Crystal & Symmetry & Case & Theory & Remark & Calculated direct band gap [eV] & experimental value \\
\hline
Ag$_{2}$CdSiS$_{4}$ & No. 31 & +2.4% (010) biaxial strain & HSE06 hybrid DFT & - & 2.179 & unstrained Ag2CdSiS4 (Pmn21): band gap = 2.56 eV (powder, diffuse reflectance) \\
CaMgBiBr & No. 166 & - & r2SCAN+D3(BJ) & - & 1.977 & - \\
wurtzite-derived Mg$_{2}$SbN$_{3}$ & - & - & LAK & - & 2.304 & - \\
AuCuF$_{6}$ & No. 148 & - & HISS & - & 1.375 & - \\
CsRb$_{2}$KH$_{4}$ & No. 65 & - & DFT-LDA & - & 2.076 & - \\
Ca$_{2}$SnO$_{4}$ & No. 62 & - & HSE06 hybrid DFT & - & 4.127 & Ca2SnO4 (Pbam): band gap = 5.05 eV \\
ZnHgTe$_{2}$ & No. 156 & - & HSE06 hybrid DFT & - & 0.711 & - \\
Al$_{4}$GaN$_{5}$ & No. 71 & -3.6% (001) biaxial strain & HSE06 hybrid DFT & - & 4.453 & - \\
Sc2ZnO4 & R3m & - & r2SCAN meta-GGA & - & 3.577 & - \\
SrGeF$_{6}$ & No. 166 & - & HSE06 hybrid DFT & - & 8.326 & - \\
MgSiO$_{3}$ & No. 11 & - & GW (G0W0@r2SCAN) & - & 8.319 & MgSiO3 (enstatite, Pbca): band gap = 8.8 eV (300 K, normal-incidence specular reflectance) \\
HgTl$_{2}$PbCl$_{4}$ & No. 12 & - & optB88-vdW & - & 2.523 & - \\
In$_{2}$Ga$_{3}$AlSb$_{6}$ & No. 156 & - & r2SCAN meta-GGA & doubtful: the gap is so narrow that the bands may be crossed or inverted & 0.049 & - \\
B1 AlN & - & -1% (111) biaxial strain & r2SCANh & - & 7.611 & AlN (F-43m): smallest direct gap = 5.93 eV (film, spectroscopic ellipsometry) \\
Ga$_{3}$Al$_{3}$P$_{4}$Bi$_{2}$ & No. 25 & with the lattice vectors of Ga$_{3}$Al$_{3}$P$_{4}$Sb$_{2}$ & DD-RSH-CAM & - & 0.807 & - \\
Sc3GaAlN5 & R3m & -3% uniaxial strain along [0001] & HSE06 hybrid DFT & - & 3.755 & - \\
KHClI & No. 6 & P = 4 GPa & DFT (PBEsol) & - & 3.621 & - \\
HgCdC4N4S4 & I-4 & +1.5% uniaxial strain along [100] & r2SCAN meta-GGA & - & 2.907 & unstrained HgCdC4N4S4 (I-4): band gap = 3.27 eV \\
Ba$_{3}$Mg$_{3}$AsP$_{2}$H$_{3}$ & No. 146 & - & PBE0 & - & 3.661 & - \\
wurtzite BN & - & under uniaxial strain of +2.4% in the [11$\bar{2}$0] direction & AM05 & - & 7.883 & BN (hexagonal (h-BN), P63/mmc): smallest direct gap = 6.4 eV (film, 300 K, photocurrent spectroscopy) \\
MgCdHgZnS$_{4}$ & No. 6 & - & DSH+SOC & - & 2.865 & - \\
rhombohedral perovskite LaAlO$_{3}$ & - & under uniaxial strain of +1.6% in the [0001] direction & HSE06 hybrid DFT & - & 5.351 & unstrained LaAlO3 (R-3c): band gap = 5.6 eV (single crystal, optical measurement) \\
CdAl$_{4}$As$_{4}$S & No. 160 & -1% (10$\bar{1}$0) biaxial strain & HSE06 hybrid DFT & - & 2.462 & - \\
Ca2P2O7 & C2/m & - & DD-RSH-CAM & - & 10.11 & - \\